With SevenNet-l3i5 (machine-learned potential), we obtain for orthorhombic Sc2InAl2N5 (space group Immm, orthorhombic) (remark: without LO-TO splitting) a top optical phonon of 707 cm⁻¹.

With PET-MAD-S 1.6 (machine-learned potential), we obtain for cubic perovskite PbTiO3 a shear modulus (Hill average) of 96.76 GPa, a Young's modulus (Hill average) of 245.3 GPa, an elastic constant C11 of 294.5 GPa, an elastic constant C12 of 116.7 GPa, an elastic constant C44 of 102.4 GPa and a Poisson's ratio (Hill average) of 0.268. Measurements on it find a C11 of 234 GPa (cubic paraelectric, 783 K) and a C44 of 62 GPa (cubic paraelectric, 783 K). Measurements on PbTiO3 (P4mm) find a Young's modulus of 81 GPa (298 K). Measurements on PbTiO3 (tetragonal perovskite, P4mm) find a Poisson's ratio of 0.2.

Calculations on cubic LaAlO3 (+3% uniaxial strain along [110]) with PET-OMAD-S (machine-learned potential) yield a volume of 11.1 Å³ per atom. In experiments on unstrained LaAlO3 (Pm-3m), the volume is 11.11 Å³/atom (diffraction).

Calculations on β′-AgZn (space group Pm-3m) with CHGNet 0.3.0 (machine-learned potential) yield a volume of 16.1 Å³ per atom. Experimentally, it has a volume of 15.72 Å³/atom (diffraction).

With r2SCAN+D3(BJ), we obtain for monoclinic W3NbS4Te4 (space group Pm, monoclinic) (+2.4% biaxial strain in the (010) plane, other dimensions held) a density of states within about 0.4 eV of the Fermi level of 0.336 states/eV per atom, an energy relative to the unstrained cell of 8.321 meV/atom and a mean in-plane stress, positive in tension of 2.193 GPa.

With WC, we obtain for InAlSb2 (space group Pmn21) (+1.5% biaxial strain in the (100) plane, other dimensions held) a theoretical smallest direct gap of 0.159 eV.

With DFT-PBE, we obtain for monoclinic CoPt7Si8 (space group Pm, monoclinic) a density of states within about 0.4 eV of the Fermi level of 0.261 states/eV per atom.

Calculations on monoclinic Sc2InN3 (space group C2/m, monoclinic) with MACE-MPA-0 (machine-learned potential) yield a volume of 11.9 Å³ per atom.

With DFT-PBEsol, we obtain for orthorhombic PtAgCu2 (space group Pmm2, orthorhombic) a volume of 13.9 Å³ per atom.

Calculations on rhombohedral MgCdSn2O6 (space group R3, rhombohedral) with DFT-PBE yield a mean electron mass of 0.22 electron masses.

Calculations on rhombohedral Zn2HfSnO6 (space group R3, rhombohedral) with MACE-MPA-0+D3(BJ) (machine-learned potential) yield an energy of formation of -2.30 eV per atom.

Calculations on Ga5InN6 (space group P2/m) (on the lattice of Sc5InN6) with DFT-PBE yield a mean distance to the nearest neighbour of 2.094 Å and a mean distance from the Ga site to its 6 nearest neighbours of 2.271 Å.

With DFT (LDA), we obtain for orthorhombic Ga3Al3N4As2 (space group Pmm2, orthorhombic) (-1% uniaxial strain along [010]) a density of states within about 0.4 eV of the Fermi level of 0.122 states/eV per atom.

Calculations on PdSn (space group Pnma) (+1% biaxial strain in the (100) plane) with DFT (r2SCAN) yield a longest distance from Pd to its first shell of neighbours of 3.211 Å and a strain normal to the (100) plane of -1.244 %.

With DFT-PBE, we obtain for cubic PdSe2 (space group Pa-3, cubic) a lattice constant a of 6.268 Å, a density of 7.129 g/cm³ and a mean distance to the nearest neighbour of 2.500 Å. Experiment gives PdSe2 (distorted pyrite-type orthorhombic, Pbca) a density of 6.77 g/cm³.

Calculations on chalcopyrite CdSnP2 (space group I-42d, tetragonal) with HSE06@PBE yield a theoretical smallest direct gap of 1.046 eV. When CdSnP2 (I-42d) is measured, the band gap is 1.17 eV (chalcopyrite, direct, lowest interband transition A).

With DFT-PBEsol, we obtain for trigonal Hf2Nb (space group P-3m1, trigonal) (at 1 GPa) a density of states within about 0.2 eV of the Fermi level of 0.972 states/eV per atom.

With DFT-PBEsol, we obtain for orthorhombic MnFeCoNi (space group Pmm2, orthorhombic) (+0.8% uniaxial strain along [100]) a lattice constant a of 2.495 Å, a lattice constant b of 3.440 Å, a lattice constant c of 4.943 Å, a density of 8.941 g/cm³, a mean distance to the nearest neighbour of 2.445 Å and a shortest distance from Fe to its first shell of neighbours of 2.434 Å.

With rSCAN, we obtain for tetragonal GeO2 (-2.4% uniaxial strain along [001]) an energy relative to the unstrained cell of 8.740 meV/atom and a uniaxial stress, positive in tension of -12.31 GPa.

Calculations on hexagonal MoSeTe (space group P6_3mc, hexagonal) (+1% biaxial strain in the (0001) plane, other dimensions held) with GW (G0W0 from PBE) yield a theoretical band gap of 0.89 eV.

Calculations on trigonal In2Ga2SSe3 (space group P3m1, trigonal) (+2% biaxial strain in the (0001) plane) with PBE+D3(BJ) yield a lowest optical phonon at the zone centre (negative if imaginary) of 20.60 cm⁻¹.

With PET-MAD-S 1.6 (machine-learned potential), we obtain for monoclinic Na3InF6 (space group P2_1/c, monoclinic) an energy of formation of -2.97 eV per atom.

Calculations on orthorhombic MnFePtNi (space group Pmmm, orthorhombic) with WC (remark: not the ground state; doubtful: it includes the strain energy of another functional's geometry) yield an energy of formation of -0.09 eV per atom.

Calculations on an isolated sheet of GeS (+2.4% biaxial strain in its plane) with revPBE yield a theoretical smallest direct gap of 2.138 eV.

With DFT-PBEsol, we obtain for Li2YTe2F (space group Cmmm) a theoretical band gap of 0.41 eV.

Calculations on cubic MgTiO3 (space group Pm-3m, cubic) with DFT-PBEsol yield a density of 3.614 g/cm³, a mean distance to the nearest neighbour of 2.062 Å, a lattice constant a of 3.808 Å and a mean distance from the Mg site to its 12 nearest neighbours of 2.693 Å. Experimentally, MgTiO3 (hexagonal, R-3) has a density of 3.91 g/cm³.

Calculations on Cd2Hg2STe3 (space group Pm) with PET-OMAD-S+D3(BJ) (machine-learned potential) yield a bulk modulus of 49 GPa.

Calculations on orthorhombic Ag5PS4Cl2 (space group Amm2, orthorhombic) with DFT (r2SCAN) (remark: without LO-TO splitting) yield a top optical phonon of 510 cm⁻¹.

Calculations on triclinic Sn3SeO6 (space group P-1, triclinic) (-1.6% biaxial strain in the (001) plane) with DFT (LDA) yield a mean electron mass of 0.69 electron masses.

Calculations on a sheet of Sn3ZnO4 with DFT-PBE yield a mean electron mass of 0.66 electron masses.

With PET-OMAD-S (machine-learned potential), we obtain for hexagonal NaS2 (space group P6_3/mmc, hexagonal) (remark: doubtful: it includes the strain energy of another functional's geometry) an energy relative to the I-42d structure of 759.6 meV/atom.

Calculations on Ag4CuInSn2 (space group Pm) (-1% biaxial strain in the (010) plane) with DFT (r2SCAN) (remark: doubtful) yield an energy relative to the unstrained cell of 1.140 meV/atom.